Computed values

Crystal & Space group & Case & Theory & Result & measured \\
\hline
Ta3W2Mo3 & Immm & +1.6% uniaxial strain along [010] & EAM (force field) & atomic volume 16.6 Å^3/atom & - \\
manganese aluminum boride MAB phase & Cmmm, no. 65 & 120° spiral magnetic order & DFT-PBEsol & electronic density of states near the Fermi level (within about 0.4 eV) 0.630 states/eV per atom; highest spin magnetic moment among all atomic sites 0.000 Bohr magnetons; relative total energy (ferromagnetic start = 0) 4.408 meV per Mn atom & Mn2AlB2 (Cmmm): ordered moment 0.71 μB (for Mn, 1.6 K, neutron powder diffraction) \\